Simulation summary

We ran HLE17 on TiHfN2(001) (I41/amd, #141) (slab thickness = 4.4 Å) (remark: doubtful: the run may have ended in a false, metastable or unconverged electronic or spin state) and found that its density of states within about 0.2 eV of the Fermi level is 0.503 states/eV per atom. We ran HSE06 on scheelite-type gadolinium vanadate(001) (slab thickness = 11.3 Å) and found that its magnetic moment is 1.17 μB/atom. When Cu5Co2 (I4/mmm, #139) is calculated with r2SCAN+rVV10, the computed band gap is 0.00 eV. We ran BEEF-vdW on Y2Lu2As2SbBi (P2/m, #10) (remark: doubtful: it includes the strain energy of another functional's geometry) and found that its formation energy is -1.14 eV/atom. We ran HLE17 on Ir_{Sn} in ilmenite-type calcium stannate (site fraction 1/8) and found that its net spin moment of the cell is 1 μB and its largest spin moment on one atom is 0.658 μB. When Ag substituting for Si in HfSiO4 (I41/amd) (1 in 6) is calculated with HSE06, the lattice constant a is 6.584 Å, the lattice constant c is 6.033 Å, the mean distance from the doped site to its 4 nearest neighbours is 1.952 Å and the change in volume per atom is 2.154 %. When RuW8(100) (I4/mmm, #139) (slab thickness = 9.4 Å) is calculated with r2SCAN+SOC (remark: doubtful: it includes the strain energy of another functional's geometry), the surface energy is 4.23 J/m2. When WAlO4 (C2/m) is calculated with LDA (remark: doubtful: it includes the strain energy of another functional's geometry), the formation energy is -2.88 eV/atom. We ran PET-OMAD-S (machine-learned potential) on Ag2Au3(110) (P4/m, #83) (slab thickness = 13.5 Å) and found that its surface energy is 1.27 J/m2. We ran PBEsol on Sn2AuNi2Sb2(10-11) (R-3m, #166) (slab thickness = 3.7 Å) and found that its surface energy is 0.64 J/m2. When HfBa2O4(001) (I4/mmm, #139) (slab thickness = 13.3 Å) is calculated with PBEsol, the ionization potential is 3.82 eV. When Zn_{In} (site 2 of 5) in Al2In5P7 (P1, #1) (site fraction 1/10) is calculated with PBEsol, the substitution energy is 0.62 eV. When WScO4(010) (Cmmm, #65) (slab thickness = 13.9 Å) is calculated with MS-PBEl, the work function is 4.12 eV. When tetragonal SFRO(100) (slab thickness = 8.3 Å) is calculated with r2SCAN+rVV10 (remark: doubtful), the electron affinity is 3.92 eV. We ran r2SCAN on Pt_{Pd} in PdRhY2 (P4/mmm, #123) (site fraction 1/8) and found that its substitution energy is -0.82 eV. When alpha-tellurium dioxide(100) (slab thickness = 9.7 Å) is calculated with HSE06, the mean distance to the nearest neighbour is 1.851 Å, the distance between the film's outermost nuclei is 9.127 Å and the shortest distance between two atoms is 1.793 Å. When GaRh2CaSi(100) (P4/nmm, #129) (slab thickness = 6.2 Å) is calculated with SOGGA (remark: doubtful: it includes the strain energy of another functional's geometry), the surface energy is 1.58 J/m2. When Ir_{Co} in CoAgF4 (Cmmm, #65) (site fraction 1/4) is calculated with HSE06 (remark: not the ground state), the net spin moment of the cell is 12 μB and the largest spin moment on one atom is 3.250 μB. When Au3TaSe3S (R3m) is calculated with PBEsol (remark: doubtful), the static dielectric constant is 9.0. When Pd7Ti3 (C2/m, #12) is calculated with HSE06 (remark: doubtful: it includes the strain energy of another functional's geometry), the formation energy is -0.74 eV/atom. When neutral Fe_{Rh} in RhFeBaP2 (I-4m2, #119) (25-atom supercell, referenced to the pure elements) is calculated with r2SCAN+rVV10 (remark: doubtful: it includes the strain energy of another functional's geometry), the formation energy is 0.71 eV. We ran v2-sregTM on the (110) surface of Y2RuNi (P4/mmm) (11.9 Å film) (remark: doubtful) and found that its density of states within about 0.2 eV of the Fermi level is 0.723 states/eV per atom. We ran HISS on berndtite (tin disulfide) (P-3m1, #164) and found that its computed widest gap near the Fermi level is 2.682 eV and its computed gap between filled and empty levels is 2.682 eV. When SnS2 (P-3m1) is measured, the band gap is 2.28 eV (single crystal, XPS and inverse photoemission). When BiAg5Te6(010) (C2/m, #12) (slab thickness = 18.6 Å) is calculated with HSE06 (remark: doubtful: it includes the strain energy of another functional's geometry), the surface energy is 0.32 J/m2.